Simulation summary

SevenNet-0 (machine-learned potential) gives SrCuF6 in #166 an atomic volume of 12.6 Å³/atom.
DFT (PBEsol) gives Nb4VCu5 in #123 an atomic volume of 14.0 Å³/atom.
DFT (PBEsol) predicts that CrCu3 in #59 has an atomic volume of 12.1 Å³/atom.
HSE06 hybrid DFT gives BaSrIrZn6 in #156 an atomic volume of 21.8 Å³/atom.
r2SCAN meta-GGA predicts that Cs2CoSeSF in #8 ([11-20] axis strained uniaxially by -1%) has an atomic volume of 23.1 Å³/atom.
PET-OMat-S (machine-learned potential) gives V2Cu3Ni3 in #47 ([010] axis strained uniaxially by +1.2%) (remark: doubtful: it relaxed to a cell whose proportions differ from the given one's by over 8%) an atomic volume of 12.1 Å³/atom.
SevenNet-l3i5 (machine-learned potential) predicts that Na2Sc2As2O in #139 has an atomic volume of 20.1 Å³/atom.
Experimentally, SiP (Cmc21) has a volume of 20.64 Å³/atom (293 K, diffraction). r2SCAN+D3(BJ) gives orthorhombic SiP in Cmc21 an atomic volume of 20.5 Å³/atom.
PET-MAD-S 1.6 (machine-learned potential) predicts that InGa3AlSb5 in #8 ([1-100] axis strained uniaxially by +3%) has an atomic volume of 30.7 Å³/atom.
MACE-MPA-0 (machine-learned potential) gives MnIr2Zn in #123 (remark: not the ground state) an atomic volume of 13.9 Å³/atom.
PET-MAD-S 1.6 (machine-learned potential) gives Ta2IrAl3 in #194 (under an applied pressure of 16 GPa) an atomic volume of 14.1 Å³/atom.
r2SCAN meta-GGA gives LaBiO4 in #15 an atomic volume of 14.9 Å³/atom.
r2SCAN meta-GGA predicts that NbMoCr2C2 in #6 has an atomic volume of 11.5 Å³/atom.
r2SCAN+rVV10 predicts that V2CrFe in #225 (remark: doubtful: a missing or small moment may come from starting with too little spin, or none) has an atomic volume of 11.7 Å³/atom.
PET-MAD-S 1.6 (machine-learned potential) gives Li3BiSe4 in I4/mmm an atomic volume of 21.9 Å³/atom.
DFT (PBEsol) predicts that AuTaBr6 in R-3 has an atomic volume of 27.5 Å³/atom.
In experiments on unstrained CuAlS2 (I-42d), the volume is 18.38 Å³/atom (diffraction). DFT (PBEsol) gives chalcopyrite copper aluminum sulfide (ε_biax = +0.5% in the (001) plane) an atomic volume of 18.1 Å³/atom.
DFT (PBEsol) gives BaAu2SiSe4 in #23 an atomic volume of 26.3 Å³/atom.
EAM (force field) gives Co5Cu3 in R-3m (+1.5% biaxial strain in the (0001) plane) an atomic volume of 11.6 Å³/atom.
r2SCAN meta-GGA gives Ta2W4Mo in #166 an atomic volume of 16.4 Å³/atom.
DFT (PBEsol) predicts that Hg3Zn5S6Se2 in #156 has an atomic volume of 22.2 Å³/atom.
HSE06 hybrid DFT predicts that Zr3NbIn2C2 in #156 has an atomic volume of 17.5 Å³/atom.
HSE06 hybrid DFT gives SrPtH4 in #71 an atomic volume of 12.4 Å³/atom.
r2SCAN meta-GGA gives LiVTe2 in #187 an atomic volume of 22.1 Å³/atom.